Within LDA, cubic CaHfF6 [Fm-3m] (remark: without LO-TO splitting) is found to have a highest Γ-point phonon frequency of 656 cm-1.

trigonal NaSrIrH6 [P3m1] was studied in r2SCAN (remark: without LO-TO splitting), where its highest Γ-point phonon frequency equals 2066 cm-1.

trigonal RbCsHg2As2 [P-3m1] was studied in r2SCAN, where its crystal density equals 6.305 g/cm³, its mean distance to the closest neighbouring atom equals 3.044 Å, its a equals 4.594 Å, its lattice parameter c equals 11.09 Å and its mean bond length between the Hg site and its 3 nearest neighbours equals 2.652 Å.

monoclinic TaWSe3S [Pm] was studied in LDA (VWN), where its DOS near EF (about ±0.2 eV) equals 0.513 states/eV per atom.

Within r2SCAN+D3(BJ)-ATM, Na2ZrF6 [P-62m] is found to have a static relative permittivity of 9.2.

Within HSE06, monoclinic ZrTiO4 [C2] (under biaxial strain of -3% in the (001) plane) is found to have a calculated band-gap energy of 3.98 eV. As measured, unstrained ZrTiO4 (alloy, Pbcn) has a band gap of 3.65 eV (diffuse reflectance at room temperature).

Within PBEsol, SrPb2Te3 [P-3m1] is found to have a volume of 34.5 Å3/atom.

Within r2SCAN, trigonal In3P2As [P-3m1] (under uniaxial strain of +0.5% in the [0001] direction) is found to have a ρph(300 K) in the ab plane of 45.37 μΩ cm, a phonon-limited resistivity along the c axis at room temperature of 48.46 μΩ cm, a dimensionless electron–phonon coupling λel-ph of 1.112 and an electronic mean free path ℓ at room temperature of 2.799 nm.